Calculated properties

1. Hf2Al (P-62m, no. 189): HSE06 elastic constant C33 205.5 GPa, elastic constant C44 99.05 GPa, Poisson's ratio (Hill average) 0.217, longitudinal speed of sound in a polycrystal 4.582 km/s, transverse speed of sound in a polycrystal 2.753 km/s, elastic Debye temperature 331.3 K
2. ordered CaS0.5Se0.5 (R3m, no. 160): PBEsol volume 24.0 Å³ per atom
3. KReCl6 (R-3): PBEsol elastic constant C13 9.99 GPa, elastic constant C33 28.08 GPa, elastic constant C44 7.92 GPa, largest spin moment on one atom 1.254 μB, Poisson's ratio (Hill average) 0.319, longitudinal speed of sound in a polycrystal 2.242 km/s
4. HgCuSe2 (P3m1): r²SCAN density of states within about 0.2 eV of the Fermi level 0.585 states/eV per atom
5. NaSrAs (F-43m, no. 216): r²SCAN volume 31.1 Å³ per atom; vs expt.: NaSrAs (P-62m): volume 27.04 Å³/atom (diffraction)
6. ordered Rb0.5Cs0.25K0.25AgS (C2/m, no. 12), biaxial ε∥ = -1%, (100) plane: HSE06 (remark: without LO-TO splitting) highest zone-center phonon 282 cm⁻¹
7. AuAl3As2Se2 (P-4m2, no. 115): PBEsol electron effective mass 0.08 electron masses
8. BaIn2Sb (P4mm, no. 99): AM05 formation energy -0.50 eV per atom
9. W4Nb3Mo (Cm), +0.75% biaxial strain in the (001) plane: r²SCAN lattice constant a 5.593 Å, lattice constant b 9.128 Å, lattice constant c 5.536 Å, density 13.85 g/cm³, mean distance to the nearest neighbour 2.748 Å, shortest distance from W to its first shell of neighbours 2.743 Å
10. Sc2PBi (P63/mmc): OFR2 formation energy -1.18 eV per atom
11. TaSn2 (I4/mcm, no. 140): r²SCAN-L theoretical band gap 0.00 eV
12. In2BP3 (Imm2, no. 44): MACE-MPA-0+D3(BJ) (machine-learned potential) volume 20.2 Å³ per atom
13. ordered InP0.25Sb0.75 (R3m, no. 160), biaxial ε∥ = -3%, (0001) plane: r²SCAN+SOC volume 31.4 Å³ per atom
14. RuAg3 (P-6m2, no. 187), fixed RuRh3 cell: r²SCAN (remark: doubtful) magnetic moment 0.32 μB per atom
15. ordered Ba0.5Ca1.5Zn (P4mm, no. 99): PBEsol volume 31.3 Å³ per atom
16. HfSiO4 (I41/amd), +1.5% uniaxial strain along [001]: r²SCAN lowest optical phonon at the zone centre (negative if imaginary) 145.4 cm⁻¹
17. cubic antiperovskite Ca3AuN: HSE06 (remark: without LO-TO splitting) highest zone-center phonon 321 cm⁻¹
18. AuNCO (Cmcm, no. 63): vdW-DF3-opt2 volume 15.6 Å³ per atom
19. LiAg2Si (Fm-3m, no. 225): PET-OMat-S (machine-learned potential) (remark: without LO-TO splitting) highest zone-center phonon 322 cm⁻¹
20. H2HgNCl (Pmma, no. 51), -0.5% strain applied along the [010] axis: DD-r²SCANH theoretical band gap 5.00 eV
21. LaMnFeGe2 (I-4m2, no. 119), fixed LaMnFeSi2 cell: PBEsol+DMFT theoretical band gap 0.00 eV
22. Ti4CO (P2/m): HSEsol volume 12.1 Å³ per atom
23. PtNi3 (R-3m, no. 166): EAM (force field) lowest optical phonon at the zone centre (negative if imaginary) 67.77 cm⁻¹
24. Co2SbAsS2 (P21): LDA volume 14.7 Å³ per atom
25. Al3B3As4Sb2 (P3m1), -1.5% biaxial strain in the (0001) plane: AM05 (remark: doubtful: the k-mesh, or the interpolation on it, may be too coarse) energy relative to the unstrained cell 3.342 meV/atom, mean in-plane stress, positive in tension -2.139 GPa
26. CdSnPAs (I212121, no. 24): PET-MAD-S 1.6 (machine-learned potential) volume 26.9 Å³ per atom
27. In3P2Sb (I-4m2, no. 119): r²SCAN formation energy -0.28 eV per atom
28. VRuIrGa (F-43m): HSE06 magnetic moment 0.25 μB per atom
29. La2Rh (P-3m1, no. 164): SOGGA density of states within about 0.2 eV of the Fermi level 1.025 states/eV per atom, mean Fermi velocity 3.524 10⁵ m/s, Drude plasma energy (mean over directions) 3.661 eV, Drude plasma energy (in the basal plane) 3.649 eV, Drude plasma energy (along c) 3.683 eV, resistivity times mean free path, ρλ (mean over directions) 15.34 10⁻¹⁶ Ω m²
30. ZnIn2GeO6 (P-3m1, no. 164): BEEF-vdW (remark: without LO-TO splitting) highest zone-center phonon 633 cm⁻¹
31. Ti2Pt2Ni2InAl (P-4m2): SevenNet-0 (machine-learned potential) lowest optical phonon at the zone centre (negative if imaginary) -52.60 cm⁻¹
32. ordered MgS0.5Se0.5 (R-3m, no. 166), pressurized to 5 GPa: RS-DDH theoretical band gap 3.22 eV